DFT results

Compound & Space group & Case & Theory & Remark & Result & experiment \\
\hline
Hf$_2$Rh$_3$ intermetallic & I4/mmm & - & PBEsol & - & E$_f$ -0.8 eV per atom & - \\
hafnium tin platinum selenide (HfSnPtSe$_6$) & P3m1 & - & r²SCAN+D3(BJ) & - & volume per atom 24 Å³ per atom & - \\
Pd & - & (111) plane strained biaxially by -0.75% & r2SCAN & - & volume per atom 15 Å³ per atom & unstrained Pd (Fm-3m): volume 14.71 Å³/atom (diffraction) \\
MnFe$_4$Pt$_3$ intermetallic & Pm & (001) plane strained biaxially by -2% & r2SCAN & - & D(E) averaged from about 0.4 eV below to about 0.4 eV above E$_F$ 0.664 states/eV per atom; largest local spin magnetic moment μ$_{spin}$ 3.777 μ_B; total energy per atom referenced to zero strain 11.29 meV/atom; average of the two in-plane principal stresses (tension taken as positive) -6.744 GPa & - \\
Pd$_4$Ag$_3$Al intermetallic & I4/mmm & - & r2SCAN & - & E$_f$ -0.3 eV per atom & - \\
Mn$_5$Fe$_2$Co$_3$ intermetallic & P4/mmm & (100) plane strained biaxially by -1% & MEAM (force field) & - & total energy per atom referenced to zero strain 0.512 meV/atom; average of the two in-plane principal stresses (tension taken as positive) -0.654 GPa & - \\
Pt$_4$S$_7$Se$_3$Zr & P3m1 & - & LDA & doubtful: the gap is so narrow that the bands may be crossed or inverted & calculated smallest direct gap 0.758 eV & - \\
ordered Mg$_{0.25}$Cd$_{0.25}$Hg$_{0.5}$Se & R3m & R3m-ordered, unlike-pair fraction 30% & r2SCAN & - & volume per atom 29 Å³ per atom & - \\
A15 Nb$_3$Sn & - & - & r2SCAN & - & E$_f$ -0.2 eV per atom & NbSn0.3333 (alloy, Pm-3n): formation enthalpy -21.59 kJ/mol (298 K, Knudsen effusion mass spectrometry at high temperature) \\
PtAgCuAl intermetallic & Pmmm & (001) plane strained biaxially by +1.6% & PBEsol & - & D(E) averaged from about 0.2 eV below to about 0.2 eV above E$_F$ 0.386 states/eV per atom; Fermi velocity averaged over the Fermi surface 6.787 10⁵ m/s; total energy per atom referenced to zero strain 4.723 meV/atom; average of the two in-plane principal stresses (tension taken as positive) 3.194 GPa & - \\
Ni$_2$S$_4$Si & Fd-3m & - & MVS & - & D(E) averaged from about 0.4 eV below to about 0.4 eV above E$_F$ 0.800 states/eV per atom & - \\
W3Ir & Pm-3n & on the lattice of V3Ir & r2SCAN & - & D(E) averaged from about 0.2 eV below to about 0.2 eV above E$_F$ 0.713 states/eV per atom & - \\
cesium silver gold selenide (CsAgAu$_2$Se$_2$) & C2/c & - & SevenNet-l3i5 (machine-learned potential) & - & E$_f$ -0.5 eV per atom & - \\
Ti2VSi3 & Amm2 & -1% biaxial strain in the (010) plane & LDA (VWN) & - & D(E) averaged from about 0.2 eV below to about 0.2 eV above E$_F$ 0.682 states/eV per atom & - \\
Ge$_3$PbTe$_4$ & R3m & under 2 GPa & r2SCAN & - & onset energy of strong light absorption (abs. coeff. 10/μm) 1.101 eV; spectral reflectance at 589 nm 60.16 %; refractive index at 589 nm 5.088; extinction coefficient κ (λ = 589 nm) 3.744; refractive index at 193 nm 0.972; extinction coefficient κ (λ = 193 nm) 1.968 & - \\
ordered Sn$_{1.5}$SiGe$_{0.5}$N$_4$ & Cm & under 10 GPa & evGW0@r²SCAN & - & calculated bandgap energy 2.6 eV & - \\
Mo$_6$SnPb intermetallic & Pm-3 & - & WC & - & calculated bandgap energy 0.0 eV & - \\
Nb$_8$Fe intermetallic & Fmmm & - & PBEsol & - & D(E) averaged from about 0.2 eV below to about 0.2 eV above E$_F$ 0.982 states/eV per atom; G$_H$ 48.88 GPa; E$_{Hill}$ 135.1 GPa; Poisson's ratio (Hill) 0.382; polycrystalline longitudinal elastic wave velocity v$_l$ 5.382 km s⁻¹; aggregate shear-wave velocity V$_S$ 2.348 km s⁻¹ & - \\
Rh$_4$AuPb$_3$ intermetallic & P4/mmm & - & PET-OMat-S (machine-learned potential) & - & elastic stiffness coefficient c$_{44}$ 27.53 GPa; Poisson's ratio (Hill) 0.409; polycrystalline longitudinal elastic wave velocity v$_l$ 3.357 km s⁻¹; aggregate shear-wave velocity V$_S$ 1.314 km s⁻¹; θ$_D$ from elastic constants 168.3 K & - \\
lithium calcium silver chloride (LiCa$_2$AgCl$_6$) & R3 & - & PBEsol & - & E$_f$ -1.9 eV per atom & - \\
CaZn3Se3Te & R3m & - & PET-OMAD-S (machine-learned potential) & doubtful: the cell is unstable against strain in DFT & elastic stiffness coefficient c$_{11}$ 66.76 GPa; elastic stiffness coefficient c$_{12}$ 41.61 GPa; elastic stiffness coefficient c$_{13}$ 30.67 GPa; elastic stiffness coefficient c$_{33}$ 97.21 GPa; elastic stiffness coefficient c$_{44}$ -42.56 GPa & - \\
sodium scandium hydride (Na$_2$ScH$_5$) & P4/mmm & - & PET-OMAD-S (machine-learned potential) & without LO-TO splitting & maximum zone-center phonon frequency (no LO-TO splitting) 1878 cm-1 & - \\
hafnium cobalt silicide (Hf$_2$Co$_3$Si) & P6$_3$/mmc & - & HSE06 & without LO-TO splitting & maximum zone-center phonon frequency (no LO-TO splitting) 419 cm-1 & - \\
CaIr$_2$Al$_7$ intermetallic & I4/mmm & - & PBEsol & - & bulk elastic modulus 99 GPa & - \\
ZrFeBC & P4/nmm & - & LDA+SOC & not the ground state & magnetic moment 0.3 Bohr magnetons per atom & - \\
WRu4NiAl2 & R-3m & +1.2% biaxial strain in the (10-10) plane & HSE06 & - & calculated bandgap energy 0.0 eV & - \\
Pt3Ni4 & Immm & spins alternating (110) planes & r2SCAN & - & magnetic moment 0.0 Bohr magnetons per atom & - \\
CuNbO3 & C2/m & +1.5% uniaxial strain along [001], other dimensions held & HSE06 & - & calculated smallest direct gap 2.285 eV & unstrained CuNbO3 (C2/m): smallest direct gap 2.09 eV (powder, diffuse reflectance) \\
CGe$_5$PbSi$_4$Sn & R3 & (0001) plane strained biaxially by +1.6% & r2SCAN & - & volume per atom 22 Å³ per atom & - \\
ordered VTa$_{0.5}$Nb$_{0.5}$O$_4$ & Cmm2 & collinear AFM, moments changing sign from one (110) plane to the next & r2SCAN & - & volume per atom 11 Å³ per atom & - \\
In$_2$Pb$_2$Po$_2$S$_3$ & P-3m1 & (0001) plane strained biaxially by +0.8% & BEEF-vdW & - & total energy per atom referenced to zero strain 0.543 meV/atom; average of the two in-plane principal stresses (tension taken as positive) 0.462 GPa & - \\
copper mercury gallium selenide (CuHg$_2$GaSe$_4$) & Fmm2 & - & PBEsol & - & calculated bandgap energy 0.0 eV & - \\